Computed values

r²SCAN+rVV10 predicts that a random alloy of Ca4Bi1.467P0.533O [I4/mmm] has an E_form of -1.79 eV/atom.
DFT (r2SCAN) predicts that a configurationally random alloy of BeTe1−xSx (x = 0.031) [F-43m, cubic] has an E_form of -0.48 eV/atom.
DFT (r2SCAN) predicts that CaSnO3 [Pnma, orthorhombic] has an E_form of -2.50 eV/atom.
Measurements on GaSe (P-6m2) find a formation enthalpy of -159 kJ/mol, or -0.824 eV/atom (298 K). r²SCAN+rVV10 predicts that GaSe [P-6m2] has an E_form of -0.68 eV/atom.
r²SCAN+rVV10 predicts that Y2Br5 [P2_1/m, monoclinic] has an E_form of -2.06 eV/atom.
DFT (r2SCAN) gives TlAgO2 [R-3m] an E_form of -0.55 eV/atom.
DFT (r2SCAN) predicts that a configurationally random alloy of ZrxV1−xO2 (x = 0.625) [P2_1/c, monoclinic] (remark: The cell didn't keep the structure that is given, since its atoms lie 0.33 Å (rms) from their sites, so its values are those of a distorted form) has an E_form of -3.27 eV/atom.
DFT (r2SCAN) predicts that a random alloy of Ga0.933Ru0.067P [F-43m] has an E_form of -0.48 eV/atom.
DFT (r2SCAN) predicts that a configurationally random alloy of PdxPt1−xSi (x = 0.75) [Pnma, orthorhombic] has an E_form of -0.56 eV/atom.
DFT (r2SCAN) predicts that Sc5GeSe5 [C2/m, monoclinic] has an E_form of -1.79 eV/atom.
r²SCAN+U gives a configurationally random alloy of LaTixGa1−xO3 (x = 0.625) [Pnma, orthorhombic] an E_form of -3.38 eV/atom.
DFT (r2SCAN) predicts that a random alloy of CaZn1.2Ni3.8 [P6/mmm] has an E_form of -0.17 eV/atom.